First-principles data

Q: What does r2SCAN+rVV10 give for monoclinic Cd1 Ge1 I4 (space group No. 12)?
A: The volume is 35.9 Å³/atom.

Task: estimate the PBEsol result for orthorhombic Cu1 P1 Pt1 Te2 (space group No. 36).
Answer: volume 21.1 Å³/atom

Task: estimate the PBEsol result for Au8Zn2Mg (space group C2/m).
Answer: volume 16.4 Å³/atom

In the lab, unstrained Cu1 Na1 Se1 (P4/nmm) shows a volume of 19.11 Å³/atom (diffraction).
Task: estimate the PBEsol result for orthorhombic Cu1 Na1 Se1 (space group No. 67) (-2% biaxial strain in the (001) plane).
Answer: volume 24.3 Å³/atom

Q: What does PET-OMat-S (machine-learned potential) give for Ba6Re2N6O (space group R-3)?
A: The volume is 23.0 Å³/atom.

Task: estimate the PBEsol result for tetragonal Mo3 Pt2 W3 (space group No. 115) (+2.4% biaxial strain in the (001) plane).
Answer: volume 15.5 Å³/atom

Q: What does PBEsol give for tetragonal Mg1 Na1 Rb1 Te2 (space group No. 119)?
A: The volume is 34.0 Å³/atom.

Task: estimate the PET-OMat-S (machine-learned potential) result for tetragonal In5 Ni2 Zr1 (space group No. 139).
Answer: volume 19.2 Å³/atom

Q: What does r2SCAN give for rhombohedral Lu6MoO12 (space group No. 148) (-2% uniaxial strain along [0001])?
A: The volume is 12.7 Å³/atom.

Task: estimate the PBEsol result for monoclinic As3 Mo1 P1 Re1 (space group No. 8).
Answer: volume 15.8 Å³/atom

Task: estimate the r2SCAN result for rhombohedral Pb1 S2 Zn1 (space group No. 166) (at 1.5 GPa).
Answer: volume 20.6 Å³/atom

Task: estimate the vdW-DF result for trigonal Hg2 Se1 Te2 Zn1 (space group No. 156).
Answer: volume 34.5 Å³/atom

Task: estimate the PET-OMAD-S (machine-learned potential) result for hexagonal Cs2 P1 Sb1 Zn2 (space group No. 187) (P-6m2 order with 50% unlike pairs).
Answer: volume 31.3 Å³/atom

Task: estimate the PBEsol result for orthorhombic Pd1 Pt1 Si2 (space group No. 26).
Answer: volume 14.7 Å³/atom

Q: What does r2SCAN give for orthorhombic MgSiN2?
A: The volume is 10.6 Å³/atom.

Task: estimate the SevenNet-0 (machine-learned potential) result for monoclinic Ba1 O8 Sb2 Si1 (space group No. 12).
Answer: volume 15.4 Å³/atom